Crystal	Space group	System	Theory	Remark	Result	measured
ordered InTe0.5Se0.5	R3m	free-standing 2D crystal, 1 ML	PBE+D3(BJ)	doubtful	ionization potential 5.30 eV	-
B2 NiMn	Pm-3m	Ni_Mn[0] center, 32-site supercell	r²SCAN	-	electronic density of states near the Fermi level (within about 0.4 eV) 0.488 states/eV per atom; spin polarisation near the Fermi level -29.94 %; total magnetic moment per cell 71.58 Bohr magnetons; largest atomic spin magnetic moment 3.822 Bohr magnetons	-
hcp Hf	P6_3/mmc	-	PET-MAD-S 1.6 (machine-learned potential)	-	volume 22.5 Å³/atom	volume = 22.35 Å³/atom (diffraction)
ordered In0.5Sc0.5N	Pna2_1	(0 1 0) surface, slab thickness = 3.5 Å	PBEsol	-	ionization potential 4.54 eV	-
alpha-quartz SiO2	-	(0001) surface, slab thickness = 7.3 Å	PBEsol	-	average nearest-neighbor distance 1.589 Å; distance between the top and bottom atomic planes of the slab 6.441 Å; shortest nearest-neighbor distance 1.524 Å	-
Mg5ZnS6	Cmmm	V_S[0] center (site 2 of 4), 24-atom supercell, elemental reference states	LDA	doubtful: it includes the strain energy of another functional's geometry	energy of formation 3.83 eV	-
In2O3	C2/m	-	CHGNet 0.3.0 (machine-learned potential)	-	volume 13.8 Å³/atom	In2O3 (R-3c): volume = 12.61 Å³/atom (diffraction)
ordered Ga0.75Al0.25N	Cm	(0 1 0) surface, slab thickness = 8.0 Å	WC	-	electron affinity χ 3.88 eV	-
face-centered cubic Li	-	-	LDA	-	volume 18.7 Å³/atom	volume = 21.35 Å³/atom (diffraction)
CsCl-type CoSi	Pm-3m	Ru_Co center, substitution level 1/16	rSCAN	-	electronic density of states near the Fermi level (within about 0.4 eV) 0.284 states/eV per atom; spin polarisation near the Fermi level -10.92 %; largest atomic spin magnetic moment 0.995 Bohr magnetons	-
TiTa2Nb2N5	C2/m	O_N center (next to 2 Nb, 3 Ta and 1 Ti), dopant: O, 5%	PBEsol	-	electronic density of states near the Fermi level (within about 0.4 eV) 0.362 states/eV per atom	-
SnGe2SeTe2	Cm	(010) surface, 10.4 Å film	HSE06@PBE	-	calculated lowest direct bandgap 0.875 eV	-